With DFT (PBEsol), we obtain for rhombohedral Li2MgCdN2 (R3m) an elastic Debye temperature of 528.8 K.
With DFT (PBEsol), we obtain for monoclinic In3Si2Bi2 (C2/m) an elastic Debye temperature of 131.8 K.
Calculations on orthorhombic Cu3TaSe2Te2 (Cmm2) with DFT (r2SCAN) yield an elastic Debye temperature of 212.0 K.
With DFT (PBEsol), we obtain for MoRuHg (I4mm) an elastic Debye temperature of 318.4 K.
With hybrid DFT (HSE06), we obtain for rhombohedral MgScSe2 (R-3m) an elastic Debye temperature of 376.2 K.
With DFT (r2SCAN), we obtain for AgCuAl2Te4 (I-42m) an elastic Debye temperature of 218.9 K.
With DFT (r2SCAN), we obtain for TiMo3 (P4/mmm) an elastic Debye temperature of 424.7 K.
With DFT (PBEsol), we obtain for monoclinic Cu2HgSnSeTe3 (Cm) an elastic Debye temperature of 187.8 K.
With DFT (PBEsol), we obtain for tetragonal YPt2Cu (P4/mmm) an elastic Debye temperature of 289.7 K.
Calculations on orthorhombic BaMoO4 (barium molybdate(VI)) (Cmcm) with DFT (PBEsol) yield an elastic Debye temperature of 221.2 K. As measured, BaMoO4 (I41/a) has a Debye temperature of 295 K (calorimetric, relaxation calorimetry at very low temperatures).
Calculations on tetragonal LaYCuZn (P4mm) with hybrid DFT (HSE06) yield an elastic Debye temperature of 241.2 K.
Calculations on monoclinic SrN3Cl (P21/m) with DFT (PBEsol) yield an elastic Debye temperature of 353.5 K.
Calculations on tetragonal Rb2CrF4 (I4/mmm) with DFT (PBEsol) yield an elastic Debye temperature of 257.3 K.
Calculations on monoclinic Co2NiIn3 (C2/m) with DFT (r2SCAN) yield an elastic Debye temperature of 282.0 K.
With DFT (PBEsol), we obtain for hexagonal Hf2N2S (P63/mmc) an elastic Debye temperature of 393.2 K.
Calculations on tetragonal MgAlIn2 (I-4m2) with DFT (PBEsol) yield an elastic Debye temperature of 187.8 K.